Experiment gives NaSi3BO8 (P-1) a volume of 11.33 Å³/atom (diffraction). At the r2SCAN+D3 level, NaSi3BO8 [P-1] shows a cell volume per atom of 11.2 Å³ per atom.
Experimentally, GaS (P63/mmc) has a smallest direct gap of 2.92 eV (modulated reflectance at room temperature). At the B3LYP level, hexagonal gallium(II) sulfide (remark: it relaxed far from the starting structure) shows a calculated smallest direct band-gap energy E_g,dir of 3.36 eV.